| Formula | Space group | Case | Method | Remark | Result | expt. |
|---|---|---|---|---|---|---|
| Sr$_{2}$ZnAl$_{3}$ (010) | Cm | 11.7 Å film | HSE06 | - | work function 3.30 eV | - |
| Ba$_{8}$Pd$_{3}$Cu | R$\bar{3}$m | substitutional Ni impurity at the Pd site, 1 in 6 | vdW-DF3-opt2 | - | density of states within about 0.4 eV of the Fermi level 0.779 states/eV per atom | - |
| Ir$_{21}$Al$_{2}$Cd | Immm | - | PET-MAD-S 1.6 (machine-learned potential) | - | transverse speed of sound in a polycrystal 2.635 km/s; elastic Debye temperature 359.5 K | - |
| CrRu3 | P63/mmc | (0001) surface, 10.6 Å film | r2SCAN+rVV10 | doubtful | calculated band gap 0.00 eV | - |
| SiGe | P2$_{1}$/m | - | r²SCAN | - | calculated smallest direct gap 0.777 eV | - |
| BSiPN4 | R3 | - | HSE06 | - | calculated widest gap near the Fermi level 5.649 eV; calculated gap between filled and empty levels 5.649 eV | - |
| Sr$_{5}$Bi$_{3}$ | P6$_{3}$/mcm | substitutional Ca impurity at the Sr site (3-fold site), 1 in 20 | HSE06 | - | density of states within about 0.4 eV of the Fermi level 0.234 states/eV per atom | - |
| WCr4Al | F-43m | neutral W vacancy, 24-atom cell | PBEsol | - | density of states within about 0.4 eV of the Fermi level 0.804 states/eV per atom | - |
| CuSnBiSe$_{3}$ | P2$_{1}$/m | neutral Sn-site vacancy, 24-atom cell | r²SCAN | - | mean outward shift of the defect site's first shell of neighbours 0.015 Å; largest shift of a host atom 0.999 Å | - |
| Bi$_{2}$Sb$_{2}$Se$_{3}$Te$_{3}$ | C2/m | - | HSE06+D3(BJ) | - | calculated widest gap near the Fermi level 0.547 eV; calculated gap between filled and empty levels 0.547 eV | - |
| HfZrN$_{2}$ | P$\bar{6}$m2 | - | PBEsol | - | bulk modulus 274 GPa | - |
| CaPtAs (110) | Pmc2$_{1}$ | 11.7 Å film | PBEsol | - | surface energy 1.20 J/m² | - |
| Ca$_{2}$Zn$_{3}$Ge (110) | Pmc2$_{1}$ | 7.6 Å film | LDA | - | calculated band gap 0.00 eV | - |
| VIrGa | - | thin film exposing the (10$\bar{1}$0) face, about 12 Å thick (on the ordered crystal's own axes) | HSE06 | - | density of states within about 0.2 eV of the Fermi level 0.501 states/eV per atom | - |
| SnGe11 | P-4m2 | Al substituting for Ge (site 1 of 6), 1 in 44 | r2SCAN+D3(BJ)-ATM | doubtful: it includes the strain energy of another functional's geometry | substitution energy 0.15 eV | - |
| MnCoNiSe3 | P21/m | sheet, 2 layers | rVV10 | doubtful | work function 4.87 eV | - |
| MgAg$_{2}$SiSe$_{4}$ | I$\bar{4}$2m | substitutional Cu impurity at the Ag site, 25% Cu | HSE06 | - | lattice constant a 5.772 Å; lattice constant c 11.76 Å; mean distance from the doped site to its 4 nearest neighbours 2.471 Å; change in volume per atom -3.144 % | - |
| Si$_{3}$C$_{2}$Sn | P3m1 | - | r²SCAN | - | density of states within about 0.4 eV of the Fermi level 0.111 states/eV per atom | - |
| cobalt distannide (CoSn$_{2}$) | I4/mcm | (100) surface, 12.6 Å film | HSE06 | - | calculated band gap 0.00 eV | - |
| Zn$_{3}$S$_{2}$Se (110) | Cmc2$_{1}$ | 7.6 Å film | PBEsol+D3(BJ) | - | electron affinity 3.69 eV | - |
| manganese mononitride (MnN) | I4/mmm | - | PBEsol | - | density of states within about 0.4 eV of the Fermi level 0.543 states/eV per atom; largest spin moment on one atom 2.761 μB | MnN (theta-MnN, tetragonally distorted NaCl type, I4/mmm): ordered moment = 3.3 μB (for Mn, 300 K, neutron powder diffraction) |
| MoSiC$_{2}$ | R3m | - | PET-MAD-S 1.6 (machine-learned potential) | - | elastic constant C44 80.63 GPa; Poisson's ratio (Hill average) 0.283; longitudinal speed of sound in a polycrystal 8.128 km/s; transverse speed of sound in a polycrystal 4.468 km/s; elastic Debye temperature 656.6 K | - |
| BaMgIn3 | I-4m2 | (100) surface, 9.5 Å film | vdW-DF-C09 | - | density of states within about 0.2 eV of the Fermi level 0.459 states/eV per atom | - |
| Y$_{3}$Pd$_{2}$Al$_{7}$ | R$\bar{3}$m | substitutional Si impurity at the Al site (6-fold site), 14.3% Si | r²SCAN | - | lattice constant a 5.440 Å; lattice constant c 25.84 Å; mean distance from the doped site to its 6 nearest neighbours 2.756 Å; change in volume per atom -2.165 % | - |
| TaNbInC | P$\bar{6}$m2 | - | PBEsol | - | formation energy -0.50 eV per atom | - |
| 1T'-tantalum(IV) telluride | C2/m | substitutional La impurity at the Ta site (site 2 of 2), 16.7% La | optB88-vdW | - | density of states within about 0.4 eV of the Fermi level 0.582 states/eV per atom | - |
| CsTiSeS$_{2}$ (100) | P$\bar{1}$ | 5.4 Å film | HSE06 | - | mean distance to the nearest neighbour 2.494 Å; distance between the film's outermost nuclei 3.192 Å; shortest distance between two atoms 2.137 Å | - |
| Pt$_{3}$Cu$_{2}$ | P$\bar{3}$m1 | substitutional Li impurity at the Cu site, 1 in 14 | PBEsol | - | substitution energy -0.88 eV | - |
| Zr$_{3}$SiO | Cmcm | - | r²SCAN | - | lattice constant a 3.507 Å; lattice constant b 11.06 Å; lattice constant c 8.507 Å; density 6.398 g/cm³; mean distance to the nearest neighbour 2.377 Å; shortest distance between two atoms 2.224 Å | - |
| ZrSnPtS$_{6}$ | Cm | - | optB88-vdW | - | hole mass (harmonic mean over directions) 0.844 m_e | - |
| Pt$_{3}$Ni$_{2}$Au (110) | P4/mmm | 7.7 Å film | LDA | - | work function 5.61 eV | - |
| Ga$_{4}$P$_{3}$As | Pm | substitutional Si impurity at the Ga site (site 1 of 4), 1 in 16 | AM05 | doubtful: it includes the strain energy of another functional's geometry | substitution energy 0.84 eV | - |